Zn8SeTe7 (P3m1), neutral H interstitial, 48-atom cell | HSE | calculated largest gap near EF 2.138 eV | calculated HOMO-LUMO energy gap ΔEHL 0.000 eV
cation-ordered rock-salt trilithium niobate, Ni_Li center, 1 out of 12 | r²SCAN | calculated largest gap near EF 0.908 eV | calculated HOMO-LUMO energy gap ΔEHL 0.575 eV
hexagonal In3P2As (P63mc) | SG4 | calculated largest gap near EF 0.283 eV | calculated HOMO-LUMO energy gap ΔEHL 0.283 eV
Sc7AlN8 (P2/m) | DD-r²SCANH | calculated largest gap near EF 1.123 eV | calculated HOMO-LUMO energy gap ΔEHL 1.123 eV
trigonal YSc3In2N6 (P3m1), S_N center (site 1 of 6), 1 out of 24 | HSE (remark: doubtful: the k-mesh, or the interpolation on it, may be too coarse) | calculated largest gap near EF 1.372 eV
rock-salt gallium mononitride (Fm-3m), W_Ga center, 1 out of 16 | HSE12 | calculated largest gap near EF 1.321 eV | calculated HOMO-LUMO energy gap ΔEHL 0.578 eV | largest atomic spin magnetic moment 1.728 μ_B; vs experimental value: undoped GaN (wurtzite, P63mc): band gap 3.42 eV (300 K)
ramsdellite-type titanium(IV) oxide, Re_Ti center, 1 out of 8 | HSE | calculated largest gap near EF 2.066 eV | calculated HOMO-LUMO energy gap ΔEHL 2.066 eV | total spin magnetic moment of the cell 3 μ_B | largest atomic spin magnetic moment 1.681 μ_B; vs experimental value: TiO2 (TiO2(B)): band gap 3.0 eV (n-type)
delafossite ScAgO2 (R-3m), S_O center, 1 out of 26 | HSE | calculated largest gap near EF 3.489 eV | calculated HOMO-LUMO energy gap ΔEHL 3.489 eV; vs experimental value: undoped ScAgO2 (R-3m): optical gap 3.8 eV (powder, diffuse reflectance)
triclinic ScInF4 (P-1), Ga_Sc center, 1 out of 6 | r²SCANh | calculated largest gap near EF 3.573 eV | calculated HOMO-LUMO energy gap ΔEHL 3.573 eV
monoclinic Pb3Zn2S5 (Cm), Sb_S center (site 3 of 5), 1 out of 15 | WC | calculated largest gap near EF 0.747 eV | calculated HOMO-LUMO energy gap ΔEHL 0.000 eV
rhombohedral KVS2O8 (R-3) | r²SCAN | calculated largest gap near EF 1.726 eV | calculated HOMO-LUMO energy gap ΔEHL 1.025 eV
tetragonal CsMg2Zn2As3 (P-4m2), V_Mg (q = 0) center, 32-atom simulation cell | GGA-PBEsol | calculated largest gap near EF 0.843 eV | calculated HOMO-LUMO energy gap ΔEHL 0.000 eV